Q: What does r2SCAN+rVV10 give for ScLiCs2I6 (P-3m1)?
A: The net magnetization is 0.0 μB per atom.

Task: estimate the HSE06 result for Ba2GeS4 (P21/m).
Answer: calculated energy band gap 3.5 eV

Task: estimate the r2SCAN result for CaLi2O2 (Pnma).
Answer: ΔE_f -2.4 eV/atom

Task: estimate the DFT code (PBEsol) result for SiO2: α-quartz with 2 H added, in charge state +2, structure be6b8f.
Answer: energy difference ΔE with respect to the starting configuration -0.29 eV

Task: estimate the r2SCAN result for the (112) surface plane of RhThP (I41md) (remark: on the Rh side of (112), nearest to Rh).
Answer: energy of dissociatively adsorbed CH4 with adjacent fragments, using the r²SCAN functional -0.31 eV

Task: estimate the r2SCAN+rVV10 result for the (100) surface plane of PdK2O2 (Immm).
Answer: surface energy γ 0.6 J/m²

Task: estimate the DFT code (PBE) result for Pt(111) with a lattice strain of +1%.
Answer: lowest energy of exchange with the subsurface layer 0.00 eV, deviation of OH above the scaling line 0.32 eV, η(ORR) 0.780 V and electrode potential for dissolution 1.18 V

Q: What does r2SCAN give for PtIrSi (Pnma)?
A: The ΔE_f is -0.6 eV/atom.

Task: estimate the PBE barriers and bonds in kinetic Monte Carlo result for Ag deposited on Ag(100) at 390 K at a rate of 100 ML/s.
Answer: log10 of the island density in cm⁻² 12.72 and proportion of seed left uncovered after 1 monolayers 7.73 %

Q: What does PBEsol give for Lu9Na5K4O18 (C2/m)?
A: The hydrogenic donor binding energy is 30.17 meV, the donor Bohr radius is 15.0 angstrom and the ε_static (point-charge screening) is 15.7.

Q: What does B3LYP-D3(BJ) saddle energies with OrbMol vibrations in transition-state theory and a hole-coating simulation give for SiMe3(N(CC(C)(F)F)C(C)C(F)(F)F), 300 °C?
A: The log₁₀ of the exposure P·t required to coat the hole, in Pa·s is 9.86 and the base-10 logarithm of the coverage fraction on the slower surface is -8.38.

Task: estimate the r2SCAN result for Al2Pt2Ba (P4/nmm).
Answer: ρ 9.18 g/cm³, energy relative to competing phases 63 meV atom⁻¹, cohesive energy E_c 5.08 eV/atom and total DOS at the Fermi energy 0.51 per eV per atom

Q: What does HSE06+D3 give for GaBe2CuTe4 (I-4)?
A: The calculated E_g^dir is 1.90 eV, the ρ is 5.83 g/cm³ and the energy relative to competing phases is 11 meV atom⁻¹.

Task: estimate the r2SCAN+rVV10 result for Tl2RbF3 (C2/c).
Answer: net magnetization 0.0 μB per atom

Q: What does r2SCAN give for strontium pyrotantalate (Cmcm)?
A: The ΔE_f is -3.3 eV/atom.

Task: estimate the r2SCAN+rVV10 result for La2PBr2 (P-3m1).
Answer: ΔE_f -2.1 eV/atom

Q: What does r2SCAN give for Pt3Sb (Pm-3m)?
A: The ΔE_f is -0.1 eV/atom.

Q: What does our DFT code (r2SCAN) give for hexagonal 4H-SiC grown at T = 1700 °C (anion share 1) and doped to 10^17.5 cm⁻³ with aluminum and to 10^17.2 cm⁻³ with tin (remark: an upper limit)?
A: The log₁₀(compensating charge density/cm⁻³) is 12.

Q: What does VASP (PBEsol with hybrid band edges) give for GaSb doped to 10^19.27 cm⁻³ with zinc and grown at 400 °C with the anion chemical potential a fraction 0.5 of the way from the anion-poor to the anion-rich limit?
A: The decimal logarithm of the hole number density per cubic centimetre is 19.27, the log₁₀(compensating charge density/cm⁻³) is 13.85, the common logarithm of the solubility per cubic centimeter is 19.96 and the chemical potential excess over saturation is -0.240 eV.

Task: estimate the r2SCAN result for Al4ScTb (R-3m).
Answer: atomic volume 19 Å3/atom

Q: What does r2SCAN+rVV10 give for the (101) surface plane of thallium hexafluoroaluminate (I4/m) (differently terminated) (remark: perhaps lowered by a distortion)?
A: The surface energy γ is 0.5 J/m².

Q: What does HSE (25% exact exchange in Si, 33% in Ge) defect energies with mass action give for 850 °C-grown Ge with 10^20/cm³ Ga doping (remark: in holes, at the solubility limit)?
A: The common logarithm of the doping limit per cubic centimetre is 20.68.

Task: estimate the r2SCAN result for La2ThO5 (R-3m).
Answer: atomic volume 16 Å3/atom

Task: estimate the r2SCAN+rVV10 result for the (0001) surface plane of 3R-molybdenum disulphide (R3m).
Answer: surface energy γ 0.2 J/m²

Task: estimate the r2SCAN result for Ca2YAcNi8 (R3m).
Answer: energy relative to competing phases 43 meV atom⁻¹ and total DOS at the Fermi energy 0.91 per eV per atom

Task: estimate the r2SCAN+rVV10 result for Hf2Tl2C (P-3m1).
Answer: atomic volume 19 Å3/atom

Task: estimate the PBEsol result for AgNiHo2Sb2 (P-4m2) (remark: 4f moments left out).
Answer: net magnetization 0.0 μB per atom

Task: estimate the r2SCAN result for N incorporated on the O sublattice in V2RhInO8 (C2/m).
Answer: acceptor emission bandwidth at RT 0.42 eV and total Huang-Rhys (HR) factor of the defect centre 5.2

Q: What does PBE give for the (111) surface plane of Ir2Ba (Fd-3m)?
A: The surface energy γ is 0.6 J/m².

Task: estimate the r2SCAN result for Gd2C3N6 (C2/m).
Answer: ρ 4.96 g/cm³, energy relative to competing phases -241 meV atom⁻¹ and cohesive energy E_c 6.31 eV/atom

Experimentally, LiTaO3 (R3c) has a density of 7450 kg/m³ (single crystal, trigonal 3m).
Q: What does r2SCAN+rVV10 give for ferroelectric lithium tantalate (R3c)?
A: The ρ is 7.53 g/cm³, the energy relative to competing phases is -38 meV atom⁻¹ and the cohesive energy E_c is 6.68 eV/atom.

When GaInO3 (P63/mmc) is measured, the volume is 11.42 Å³/atom (diffraction).
Task: estimate the r2SCAN+rVV10 result for hexagonal GaInO3.
Answer: atomic volume 11 Å3/atom